Computed values

r²SCAN+D4 gives Cu2HfI6 (10-1) (P2_1/c) a γ_surf of 0.19 J m-2. r2SCAN gives Ca3CuAu6Ge4 (121) (Imm2) a γ_surf of 0.91 J m-2. r2SCAN predicts that Cu3Cd2Zn2Al3Te8Se2 (C2) has a shear modulus of 24 GPa and an elastic modulus (E) of 62 GPa. r2SCAN predicts that Na2Ag5CuO8 (P-4m2) has a bulk elastic modulus of 139 GPa. PBEsol predicts that Sc2Pt2In (P4_2/mnm) has a total magnetic moment per atom of 0.00 Bohr magnetons per atom. r²SCAN+rVV10 predicts that chalcopyrite BeSiSb2 (100) (I-42d) has a γ_surf of 0.95 J m-2. r2SCAN predicts that Y3NbO7 (P1) has a calculated density of 5.44 g/cm3, a signed distance to the hull of all other phases (positive above) of 25 meV/atom and an atomisation energy per atom of 7.14 eV atom⁻¹. HSE06 predicts that Sr2CoSb2 (I-42d) has a computed minimum direct band gap of 1.46 eV and a bandgap calculated with spin–orbit coupling (SOC) of 1.21 eV. r2SCAN gives NaSr4YAlCm(BO3)6 (P1) a ΔE_f of -3.08 eV atom⁻¹. r²SCAN+rVV10 gives the (100) surface of La3NBr3 (I4132) an E_vac − E_F of 2.19 eV. r2SCAN gives WSi (P4/mmm) a calculated density of 12.53 g/cm3, a signed distance to the hull of all other phases (positive above) of 18 meV/atom, an atomisation energy per atom of 6.54 eV atom⁻¹ and a density of states at the Fermi level of 0.29 per eV per atom. r²SCAN+rVV10 predicts that BaSrCrTaO6 (F-43m) has a calculated density of 7.32 g/cm3, a signed distance to the hull of all other phases (positive above) of 6 meV/atom and an atomisation energy per atom of 6.54 eV atom⁻¹. In the lab, As4S4 (C2/c) shows a bulk modulus of 10.9 GPa (single crystal, high-pressure single-crystal X-ray diffraction). r²SCAN+D4 gives As4S4 (C2/c) a bulk elastic modulus of 12 GPa. r2SCAN predicts that Na3TlLa3YSe8 (R-3m) has a bulk elastic modulus of 38 GPa. r²SCAN+U+rVV10 gives Rb2Cu3O4 (R-3m) (remark: the magnetic order is undecided) a total magnetic moment per atom of 0.33 Bohr magnetons per atom. r2SCAN gives LaYZr2S6 (P2_1/m) a calculated density of 4.57 g/cm3, a signed distance to the hull of all other phases (positive above) of 56 meV/atom, an atomisation energy per atom of 5.84 eV atom⁻¹ and a density of states at the Fermi level of 0.34 per eV per atom.